First-principles data

* NaLiGa2Se4 in No. 20, [010] axis strained uniaxially by +1.5%: DFT-PBE harmonic mean of the directional hole effective masses 1.121 m0
* MoTiS4, ultrathin sheet: PW91 DOS near E_F (about ±0.2 eV) 0.541 states/eV per atom
* α-PbO2-type SnO2 in No. 60, (010) plane strained biaxially by -2%: rigid-ion Morse (force field) energy difference ΔE with respect to the unstrained lattice 11.35 meV per atom, average in-plane normal stress (+ tensile, − compressive) -7.779 GPa
* Tl2BiSbSe4 in No. 12, (010) plane strained biaxially by -1%: HSEsol (remark: doubtful: the step to a band edge, which was taken from another method's bands, may not hold here) calculated E_gap 0.00 eV
* Ag: DFT-PBE bulk modulus B_0 87 GPa; vs experiment: bulk modulus = 102 GPa
* BaSrTi2O6 in No. 123: GLLB-SC calculated E_gap 3.87 eV; vs experiment: BaSrTi2O6 (alloy, Pm-3m): band gap = 3.46 eV (film, optical absorption edge)
* FeAlF5 in No. 71, [010] axis strained uniaxially by +2.25%: vdW-DF2 maximum spin magnetic moment on a single atom 3.697 μB, energy difference ΔE with respect to the unstrained lattice 2.381 meV per atom, σ (uniaxial, tension positive) 2.673 GPa
* HfNbN2 in No. 187: PET-OMAD-S (machine-learned potential) G_VRH 137.9 GPa, modulus of elasticity (Hill average) 352.5 GPa, C11 459.6 GPa, C12 167.4 GPa, C13 167.3 GPa, C33 458.8 GPa
* Co3SeSn2S in No. 160: PET-OMat-S (machine-learned potential) bulk modulus B_0 97 GPa
* AlB2As3 in No. 164, at p = 4.5 GPa: DFT-r2SCAN DOS near E_F (about ±0.4 eV) 0.317 states/eV per atom
* AgH2N in No. 82: DFT-PBEsol crystal density 4.713 g cm⁻³, mean distance to the closest neighbouring atom 1.356 Å, a-axis lattice constant 5.141 Å, c lattice constant 13.21 Å, mean distance between the Ag site and its first-shell neighbors 2.716 Å
* AlPO4 in No. 82, (001) plane strained biaxially by -1.5%: GLLB-SC (remark: doubtful) harmonic mean of the directional hole effective masses 7.389 m0
* SrSc2ZrO6 in P4/mmm: SevenNet-0+D3(BJ) (machine-learned potential) lowest optical-branch frequency at the BZ center (negative for an imaginary mode) -296.9 cm⁻¹
* L10 TiGa: DFT-PBEsol bulk modulus B_0 130 GPa
* GaInAsSb in R3m, +4.5% uniaxial strain along [0001], other dimensions held: DFT (LDA) calculated E_gap 0.00 eV
* PbRuP2 in R3m, at 4 GPa: AM05 calculated E_gap 0.00 eV
* PbHgSTe in Pmm2: PET-OMAD-S (machine-learned potential) formation energy from the elements -0.21 eV/atom
* ZrWSi2 in No. 47: PET-OMAD-S (machine-learned potential) formation energy from the elements -0.22 eV/atom
* Mg4SnSiO8 in F-43m, +3% biaxial strain in the (001) plane: rigid-ion Morse (force field) cell volume per atom 11.1 Å³ per atom
* Zr2P2ClBr, ultrathin sheet, ε_biax = +2% in plane: DFT-PBEsol (remark: doubtful) EA 4.04 eV
* cubic perovskite YAlO3: DFT (LDA) harmonic mean of the directional hole effective masses 0.720 m0, G_VRH 162.0 GPa, modulus of elasticity (Hill average) 392.9 GPa, C11 428.3 GPa, C12 127.8 GPa
* PbSnZnSe3 in P3m1: DFT-PBEsol calculated E_gap 0.00 eV
* GeBi2SeTe3, ultrathin sheet: DFT-HSE06 (remark: doubtful) EA 5.22 eV
* LiFePO4 in No. 62, (100) plane strained biaxially by +0.8%: DFT-PBE (remark: not the ground state) maximum first-shell bond length around iron 2.281 Å, (100) out-of-plane strain -0.725 %
* PbSi3C2Ge2 in No. 156: r2SCAN+rVV10 (remark: doubtful) DOS near E_F (about ±0.2 eV) 0.147 states/eV per atom
* Mn2FeCo in Pmm2: PET-OMat-S (machine-learned potential) cell volume per atom 10.4 Å³ per atom
* stannite-type Cu2ZnGeS4: CHGNet 0.3.0 (machine-learned potential) G_VRH 10.49 GPa, modulus of elasticity (Hill average) 29.91 GPa, C11 76.07 GPa, C12 62.40 GPa, C13 63.53 GPa, C33 76.55 GPa
* Fe2PtNi5 in No. 47: rev-vdW-DF2 (remark: doubtful: it includes the strain energy of another functional's geometry) formation energy from the elements -0.10 eV/atom
* ScAlO3 in No. 8: DFT-r2SCAN minimum distance from Al to its nearest neighbors 1.781 Å, maximum first-shell bond length around aluminum 2.047 Å
* V2Te3 in No. 148, (0001) plane strained biaxially by -1%: DFT-PBE total magnetic moment per atom 0.80 μB per atom
* B2 RuAl: DFT-PBEsol DOS near E_F (about ±0.2 eV) 0.790 states/eV per atom, mean magnitude of the group velocity on the Fermi surface 5.596 10⁵ m/s, G_VRH 115.7 GPa, modulus of elasticity (Hill average) 295.5 GPa, C11 340.6 GPa, C12 160.6 GPa; vs experiment: shear modulus = 106 GPa (polycrystal, experimental column of Table 8), Young's modulus = 267 GPa
* ZrW2Mo in No. 10, at p = 20 GPa: DFT-PBEsol DOS near E_F (about ±0.2 eV) 0.668 states/eV per atom, mean magnitude of the group velocity on the Fermi surface 5.684 10⁵ m/s